| compound | space group | system | theory | remark | result | measured |
|---|---|---|---|---|---|---|
| Ga7N2P4As | R3m, #160 | - | PBEsol | - | softest optical mode frequency at q = 0 (negative if unstable) 41.65 cm⁻¹ | - |
| Ti5MoCo4 | P4/mmm | -1.5% biaxial strain in the (110) plane | PBEsol | - | volume per atom 13 Å³ per atom | - |
| PbGeCl2I2 | P-1, #2 | on the lattice of SnPbCl2I2 | DD-PBE0 | - | calculated smallest direct gap 3.582 eV | - |
| In2Al3As4Sb | R3m, #160 | - | PBEsol | - | formation energy from the elements -0.2 eV atom⁻¹ | - |
| strontium monoaluminate (SrAl2O4) | C2, #5 | -0.75% biaxial strain in the (010) plane | PBEsol | - | softest optical mode frequency at q = 0 (negative if unstable) 61.85 cm⁻¹; mean high-frequency relative permittivity 2.968; n_avg (long-wavelength limit, mean over directions) 1.723 | unstrained SrAl2O4 (P21): refractive index 1.663 (at 589 nm, greatest principal value) |
| CrCu3 | Pm-3m, #221 | - | SevenNet-l3i5 (machine-learned potential) | not the ground state; without LO-TO splitting | top zone-centre optical mode 220 cm⁻¹ | - |
| dysprosium orthovanadate (DyVO4) | I41/amd, #141 | - | PBEsol | - | cell length a 7.121 angstrom; unit-cell parameter c 6.229 angstrom; theoretical density 5.835 g cm⁻³; ⟨d_NN⟩ 1.806 angstrom | a = 7.143, c = 6.313 Å (diffraction) |
| Ca2AuCuP2 | P-6m2 | -0.5% biaxial strain in the (10-10) plane | HSE06 | - | E_strained − E_unstrained 0.436 meV/atom; average in-plane normal stress (+ tensile, − compressive) -0.710 GPa | - |
| V4TiC4 | I4/m, #87 | - | GFN1-xTB (tight binding) | - | C44 81.98 GPa; Poisson's ratio ν_H in the Hill approximation 0.299; longitudinal sound velocity v_l (polycrystalline) 7.410 km/s; polycrystalline transverse sound velocity 3.969 km/s; Debye temperature from elastic constants 621.7 K | - |
| HfPtSSe3 | P3m1, #156 | +3% biaxial strain in the (0001) plane | HSE06+D3 | - | calculated VBM–CBM gap 0.9 eV | - |
| YZn2 | P-62m | - | HSE06 | - | calculated VBM–CBM gap 0.0 eV | - |
| KTl2AlF6 | Fm-3m, #225 | - | PBEsol | - | electron effective mass m* 0.49 mₑ | - |
| LuTlSSe | P-6m2, #187 | - | PBEsol | - | Debye temperature from elastic constants 209.8 K | - |
| Au3Ag3Al2 | P-62m, #189 | - | PBEsol | - | calculated VBM–CBM gap 0.0 eV | - |
| MgTiGa2 | P4/mmm, #123 | on the lattice of MgZrGa2 | r²SCAN | - | N(E) within ~0.2 eV of E_F 0.398 states/eV per atom; Fermi velocity averaged over the Fermi surface 5.219 10⁵ m/s; direction-averaged Drude plasma frequency 4.593 eV; intraband plasma frequency ω_p (E ∥ ab) 4.420 eV; c-axis Drude plasma frequency 4.920 eV; orientation-averaged ρλ product 15.71 10⁻¹⁶ Ω m² | - |
| Sn3Si6C | Imm2, #44 | - | PBEsol | without LO-TO splitting | top zone-centre optical mode 485 cm⁻¹ | - |
| TlInH2S2 | P-1, #2 | - | HSE06+D3(BJ) | - | electron effective mass m* 0.29 mₑ | - |
| CrWCl4F2 | P-1, #2 | - | PBEsol | - | net magnetic moment μ 0.2 μB per atom | - |
| In3AlSb3As | Cm, #8 | -0.5% uniaxial strain along [100] | r²SCAN | - | volume per atom 32 Å³ per atom | - |
| Y3AuCu2 | P4/mmm, #123 | - | r²SCAN | - | ρ × λ parallel to the c axis 15.16 10⁻¹⁶ Ω m² | - |
| TaNbCo6Al4 | I4/mmm, #139 | -1.5% biaxial strain in the (001) plane | r²SCAN | - | N(E) within ~0.4 eV of E_F 0.459 states/eV per atom; E_strained − E_unstrained 6.781 meV/atom; average in-plane normal stress (+ tensile, − compressive) -5.922 GPa | - |
| nickelous oxide (NiO) | R-3m, #166 | - | BLYP | - | volume per atom 10 Å³ per atom | NiO (Fm-3m): volume 9.12 Å³/atom (diffraction) |
| NbNi2Si2 | I4/mmm, #139 | - | r2SCAN+SOC | - | N(E) within ~0.2 eV of E_F 0.531 states/eV per atom | - |
| CaCo2B2N | I4/mmm, #139 | - | PBEsol | - | net magnetic moment μ 0.1 μB per atom | - |